{"compound": "monoclinic Y₂WMoGe₂C", "space_group": "Cm, No. 8", "system": "-3% uniaxial strain along [001]", "method": "r²SCAN", "unit-cell parameter a [angstrom]": 10.93, "b-axis lattice constant [angstrom]": 3.918, "length of lattice vector c [angstrom]": 6.947, "ρ [g/cm3]": 8.161, "mean NN distance [angstrom]": 2.346, "shortest Ge nearest-neighbour distance [angstrom]": 2.583}
{"compound": "tetragonal Ti₂CoAl₅", "space_group": "P4/mmm, No. 123", "method": "EAM (force field)", "mean atomic volume [Å³ per atom]": 16.0}
{"compound": "Sr2Au2PAs", "space_group": "P-6m2", "method": "GGA-PBEsol", "Hill shear modulus [GPa]": 39.69, "polycrystalline Young's modulus (Hill) [GPa]": 99.71, "stiffness matrix element C11 [GPa]": 161.2, "stiffness matrix element C12 [GPa]": 65.49, "stiffness matrix element C13 [GPa]": 30.16, "stiffness matrix element C33 [GPa]": 84.75}
{"compound": "tetragonal Nb₃Pt₂", "space_group": "I4/mmm, No. 139", "method": "GGA-PBEsol", "min. optical phonon freq. at Γ (imag. as negative) [cm^-1]": 93.34}
{"compound": "SnTe2", "space_group": "P-3m1", "method": "rev-vdW-DF2", "computed Eg [eV]": 0.00}
{"compound": "monoclinic K₃Nb₂S₁₁", "space_group": "C2/c, No. 15", "method": "DFT-LDA", "remark": "doubtful: the differences between the cells may be largely numerical noise or rounding", "CBM effective mass [m₀]": 4.39}
{"compound": "Ti4InP3", "space_group": "P63/mmc", "method": "MACE-MPA-0 (machine-learned potential)", "formation energy [eV/atom]": -0.91}
{"compound": "Sn4Si3Ge", "space_group": "P3m1", "system": "-0.75% biaxial strain in the (0001) plane", "method": "GFN1-xTB (tight binding)", "mean atomic volume [Å³ per atom]": 27.3}
{"compound": "tetragonal Pd₅SnPb", "space_group": "P4/mmm, No. 123", "method": "PET-MAD-S 1.6 (machine-learned potential)", "mean atomic volume [Å³ per atom]": 18.0}
{"compound": "trigonal Mo₃Pt₂NiSi₃", "space_group": "P3m1, No. 156", "method": "HSE", "mean atomic volume [Å³ per atom]": 16.0}
{"compound": "monoclinic GeF₄", "space_group": "C2/c, No. 15", "method": "r2SCAN+D3(BJ)", "formation energy [eV/atom]": -2.50}
{"compound": "trigonal Mg₂TaO₃", "space_group": "P-3m1, No. 164", "method": "rSCAN", "density of states within about 0.2 eV of the Fermi energy [states/eV per atom]": 0.141}
{"compound": "Pd", "space_group": "Fm-3m", "system": "+1.5% biaxial strain in the (111) plane, other dimensions held", "method": "PET-MAD-S 1.6 (machine-learned potential)", "strain-induced change in total energy [meV/atom]": 7.619, "average of the two in-plane principal stresses (tension taken as positive) [GPa]": 5.183}
{"compound": "InAl4P4As", "space_group": "Imm2", "method": "GGA-PBEsol", "remark": "without LO-TO splitting", "ω_max(Γ) [cm^-1]": 451}
{"compound": "ZrNi7", "space_group": "P-6m2", "method": "MACE-MPA-0 (machine-learned potential)", "stiffness matrix element C44 [GPa]": 55.40, "Poisson's ratio (Hill)": 0.351, "polycrystalline longitudinal elastic wave velocity vl [km/s]": 5.460, "transverse acoustic velocity vT in polycrystalline form [km/s]": 2.618, "elastic Debye temperature θD [K]": 382.1}
{"compound": "triclinic C₂H₇N₃O₂", "space_group": "P-1, No. 2", "system": "at 2 GPa", "method": "r2SCAN+D4", "CBM effective mass [m₀]": 2.91}
{"compound": "InBi", "space_group": "P-6m2", "system": "-1% uniaxial strain along [0001]", "method": "TM", "remark": "doubtful: it relaxed to a cell whose proportions differ from the given one's by over 8%", "mean atomic volume [Å³ per atom]": 27.7, "measured": "unstrained InBi (P4/nmm): volume 29.88 Å³/atom (diffraction)"}
{"compound": "Ga4NPAs2", "space_group": "P-4m2", "method": "HSE12s", "computed lowest direct bandgap [eV]": 0.830}
{"compound": "TaPtS2Se2", "space_group": "Cm", "method": "HSE06+D3(BJ)", "remark": "doubtful: it includes the strain energy of another functional's geometry", "formation energy [eV/atom]": -0.67}
{"compound": "monoclinic Pb₂HgS₂Te", "space_group": "Cm, No. 8", "method": "GGA-PBEsol", "mean atomic volume [Å³ per atom]": 28.3}
{"compound": "tetragonal MnFeCo₃Ni₃", "space_group": "P4mm, No. 99", "method": "GGA-PBEsol", "net magnetization [Bohr magnetons per atom]": 1.35}
{"compound": "tetragonal La₂Ir₃CuTl₄", "space_group": "P-4m2, No. 115", "method": "GGA-PBEsol", "density of states within about 0.2 eV of the Fermi energy [states/eV per atom]": 0.429}
{"compound": "tetragonal HfTa₃Nb₄", "space_group": "I4₁/amd, No. 141", "method": "r²SCAN", "formation energy [eV/atom]": 0.04}
{"compound": "cubic Lu₂Pt₂O₇", "space_group": "Fd-3m, No. 227", "system": "-2.4% biaxial strain in the (111) plane", "method": "GGA-PBEsol", "mean atomic volume [Å³ per atom]": 11.3}
{"compound": "orthorhombic LaLuTa₂N₄O₂", "space_group": "Fmm2, No. 42", "method": "r²SCAN", "CBM effective mass [m₀]": 0.46}
{"compound": "triclinic C₂₀H₂₄N₄O₁₀", "space_group": "P-1, No. 2", "system": "at 1.5 GPa", "method": "CAM-B3LYP", "computed lowest direct bandgap [eV]": 5.948}
{"compound": "cubic AlCo₃", "space_group": "Pm-3m, No. 221", "system": "-1.5% biaxial strain in the (001) plane", "method": "SCAN", "net magnetization [Bohr magnetons per atom]": 1.12}
{"compound": "C5H10F6N2O4Se2", "space_group": "P21/c", "method": "vdW-DF-cx", "computed lowest direct bandgap [eV]": 3.820}
{"compound": "V2CuGe", "space_group": "Ama2", "method": "SevenNet-0 (machine-learned potential)", "min. optical phonon freq. at Γ (imag. as negative) [cm^-1]": 72.08}
{"compound": "orthorhombic TiCoRhSi", "space_group": "Cmmm, No. 65", "system": "-1% biaxial strain in the (001) plane", "method": "r²SCAN", "distance from titanium to the furthest atom in its first coordination sphere [angstrom]": 2.917, "strain component in the direction normal to (001) [%]": 0.675}
{"compound": "tetragonal Ni₃P₂", "space_group": "P-4m2, No. 115", "system": "+1% uniaxial strain along [100]", "method": "r²SCAN", "mean atomic volume [Å³ per atom]": 12.1}
{"compound": "VHf3S4Te4", "space_group": "P3m1", "method": "rMS-RPBEl", "remark": "doubtful: it includes the strain energy of another functional's geometry", "formation energy [eV/atom]": -1.04}